First-principles data

Ag2SnSeTe2 (Cmc21) was studied in HISS (remark: doubtful), where its reciprocal of the direction-averaged inverse hole effective mass equals 0.498 m₀. Within PET-OMAD-S (machine-learned potential), GaAg2Sc (#123) is found to have an elastic stiffness coefficient c44 of 14.51 GPa and a polycrystalline Poisson's ratio ν (Hill average) of 0.420. Within DFT (PBEsol), GaAlPSb (Pmc21) is found to have an aggregate shear-wave velocity V_S of 2.922 km/s and a Θ_D (elastic) of 334.4 K. Within evGW0@r²SCAN, ordered In0.8Al0.2P (#82) is found to have a calculated smallest direct gap of 1.898 eV. When In0.8Al0.2P (P63mc) is measured, the band gap is 1.8 eV (nanostructure, 300 K, broad cathodoluminescence peak assigned to the shell). Within HSE06+BSE, GaInSc2O6 (#164) is found to have a n at 589 nm including e–h interaction of 2.137. Within r²SCAN-L, SiIn (Amm2) (remark: doubtful: it includes the strain energy of another functional's geometry) is found to have a heat of formation of 0.39 eV/atom. ZnHgCdS3 (#25) was studied in PBEsol0, where its calculated band gap E_g equals 2.16 eV. Within r2SCAN meta-GGA, Sr2NbO4 (I4/mmm) is found to have a crystal density of 5.404 g/cm³, a mean nearest-neighbor separation of 2.142 Å, a lattice constant a of 4.011 Å, a lattice parameter c of 12.69 Å and an avg. NN distance at the Sr site (9 neighbors) of 2.747 Å. MgCaSi (#129) was studied in DFT-LDA, where its density of electronic states g(E) within roughly 0.2 eV on either side of the Fermi level equals 0.127 states/eV per atom. half-Heusler HfIrAs (F-43m) was studied in AM05, where its V/N equals 18.5 Å³/atom. SnMgPb2Se4 (#10) (uniaxial strain ∥ [010]: +2.25%) was studied in r²SCAN+rVV10+SOC, where its total energy per atom referenced to zero strain equals 2.517 meV atom⁻¹ and its tension-positive uniaxial stress equals 1.371 GPa. Within DFT (PBEsol), SrPdH4 (Immm) (+1.5% shear strain between [001] and [100]) is found to have a calculated smallest direct gap of 1.999 eV. Within PBEsol+D3(BJ), In2BiSbTe6 (#6) ((001) in-plane biaxial strain of -3%) is found to have a density of electronic states g(E) within roughly 0.2 eV on either side of the Fermi level of 0.119 states/eV per atom. Within r2SCAN meta-GGA, InPd2Sr (#194) (uniaxial strain ∥ [11-20]: +0.5%) (remark: without LO-TO splitting) is found to have a top zone-centre optical mode of 184 cm-1. double perovskite TaLa2NaO6 (uniaxial strain ∥ [100]: +2%) was studied in r2SCAN meta-GGA, where its distance from lanthanum to the furthest atom in its first coordination sphere equals 2.840 Å and its avg. transverse strain ε_T equals -0.635 %. Sn2Co (#140) (under uniaxial strain of +3% in the [110] direction, other dimensions fixed) was studied in r2SCAN meta-GGA, where its density of electronic states g(E) within roughly 0.2 eV on either side of the Fermi level equals 0.460 states/eV per atom, its total energy per atom referenced to zero strain equals 10.25 meV atom⁻¹ and its tension-positive uniaxial stress equals 5.819 GPa.